Fe2 Ni3 Pt3 (P4mm) was studied in GGA-PBE, where its density of states within about 0.2 eV of the Fermi level equals 0.837 states/eV per atom, its spin polarisation near the Fermi level equals -53.75 % and its largest spin moment on one atom equals 3.057 μB.

Al1 Ga1 N3 Sc1 (I4mm) was studied in PET-OMAD-S (machine-learned potential) (remark: without LO-TO splitting), where its highest zone-center phonon equals 702 cm⁻¹.

Within GGA-PBEsol, AuPd3 (Pm-3m) (on the lattice of AuAg3) is found to have a mean distance to the nearest neighbour of 2.866 Å and a mean distance from the Pd site to its 12 nearest neighbours of 2.866 Å.

Within GGA-PBE, cubic InN is found to have a transverse speed of sound in a polycrystal of 2.802 km/s and an elastic Debye temperature of 369.4 K. Measurements on InN (P63mc) find a Debye temperature of 660 K (calorimetric, fit over narrow temperature range, heat capacity Debye fit).

Cu2 Ni1 Se3 (P-6m2) (pressure: 6 GPa) was studied in GGA-PBEsol (remark: doubtful), where its density of states within about 0.4 eV of the Fermi level equals 0.644 states/eV per atom.

Within GGA-PBE, Al4 Cu1 (Ccce) (lattice fixed to that of PtAl4) (remark: doubtful: the k-mesh, or the interpolation on it, may be too coarse) is found to have a density of states within about 0.2 eV of the Fermi level of 0.312 states/eV per atom.

Within PET-OMat-S (machine-learned potential), HfWN2 (P-6m2) (+1.12% shear strain between [0001] and [11-20]) is found to have an energy relative to the unstrained cell of 0.579 meV/atom and a shear stress of 1.627 GPa.

Within GGA-PBE, Mg1 Nb2 O9 Sr3 (P-3m1) (ε_[11-20] = -0.5%, uniaxial) is found to have a lattice constant a of 5.703 Å, a lattice constant c of 7.012 Å, a density of 5.203 g/cm³, a mean distance to the nearest neighbour of 2.143 Å, a shortest distance from Sr to its first shell of neighbours of 2.831 Å and a longest distance from Sr to its first shell of neighbours of 2.894 Å. In the lab, unstrained Mg1 Nb2 O9 Sr3 (hexagonal perovskite, P-3m1) shows a = 5.638, c = 6.92 Å (ceramic, 298 K) and a density of 5.378 g/cm³ (ceramic, X-ray density).

Within PBE+U, F7 Li2 Mn1 Rh1 (Ima2) is found to have a theoretical gap between filled and empty bands at the mesh's k-points, which can be wider than the band gap (0 if under 0.1 eV) of 1.66 eV.

Within GGA-PBEsol, Ru3 Si3 V1 Zr2 (Amm2) (ε_[001] = +1.5%, uniaxial) is found to have a magnetic moment of 0.1 μB per atom.

SnGeSi (P3m1) (-2.4% uniaxial strain along [0001]) was studied in r2SCAN meta-GGA, where its lattice constant a equals 4.191 Å, its lattice constant c equals 10.00 Å, its density equals 4.789 g/cm³, its mean distance to the nearest neighbour equals 2.510 Å, its shortest distance from Ge to its first shell of neighbours equals 2.430 Å and its longest distance from Ge to its first shell of neighbours equals 2.585 Å.

tetragonal TiH2 (-1.6% equibiaxial strain in (001)) was studied in PET-OMAD-S (machine-learned potential), where its volume equals 7 Å³ per atom. When unstrained TiH2 (I4/mmm) is measured, the volume is 7.25 Å³/atom (diffraction).